We ran HSE06 hybrid DFT on Na2N3F (space group R-3m) and found that its calculated smallest direct gap is 5.76 eV.
When Sn3Ir2RhZr3 (space group P-62m) is calculated with r2SCAN meta-GGA, the cell volume per atom is 19.1 Å³ per atom.
Experiment gives MnO (Fm-3m) a volume of 10.99 Å³/atom (diffraction). When NiAs-type manganese(II) oxide (space group P6_3/mmc) is calculated with HSE06 hybrid DFT, the cell volume per atom is 10.9 Å³ per atom.
When RuSi4P4 (space group P2_1) is calculated with r2SCAN meta-GGA, the magnetic moment is 0.00 μ_B/atom.
We ran r2SCAN meta-GGA on CrScF6 (space group Fm-3m) and found that its theoretical density is 2.92 g/cm^3, its formation energy ΔE_cp relative to the most competing phases is 4 meV atom⁻¹ and its cohesive energy of the solid is 5.27 eV/atom.
We ran a learned potential, on a structure that the potential relaxed and DFT didn't on CrLu3O6 (space group P2_1/c) and found that its MLIP-relaxed volume (no DFT relaxation) is 11.73 Å³ per atom, its MLFF formation energy E_form of the MLFF-optimised structure without DFT re-optimisation is -3.520 eV/atom and its machine-learned force field energy above the hull of competing phases (MLFF-optimised geometry, not optimised by DFT) is 86 meV atom⁻¹.
We ran r2SCAN meta-GGA on Be2Zr (space group Fd-3m) and found that its calculated electronic band gap is 0.00 eV.
We ran GGA-PBE on CoNaRb2Cl6 (space group Fm-3m) and found that its cell volume per atom is 26.1 Å³ per atom.
We ran r2SCAN+U on MnVO5P (space group C2/c) and found that its cell volume per atom is 11.1 Å³ per atom.
We ran r2SCAN+rVV10 on Sb3AsTe3 (space group R3m) and found that its magnetic moment is 0.00 μ_B/atom.
We ran r2SCAN+D4 on tetraphosphorus hexasulfide (P4S6) (space group P2_1/m) and found that its magnetic moment is 0.00 μ_B/atom.
We ran r2SCAN meta-GGA on Cu2PNS2 (space group Cmc2_1) and found that its magnetic moment is 0.00 μ_B/atom.
We ran r2SCAN meta-GGA on AgPbF6 (space group P42/m) and found that its theoretical density is 7.14 g/cm^3, its formation energy ΔE_cp relative to the most competing phases is 19 meV atom⁻¹ and its cohesive energy of the solid is 3.13 eV/atom.
When CoSc (Pm-3m) is measured, the volume is 15.55 Å³/atom (diffraction). When CoSc (space group Pm-3m) is calculated with GGA-PBE, the cell volume per atom is 15.2 Å³ per atom.
When AlNiCu2O4 (space group P2/m) is calculated with r2SCAN+U, the compression modulus is 168 GPa.
When LiYF4 (space group I41/a) is calculated with HSE06 hybrid DFT, the magnetic moment is 0.00 μ_B/atom.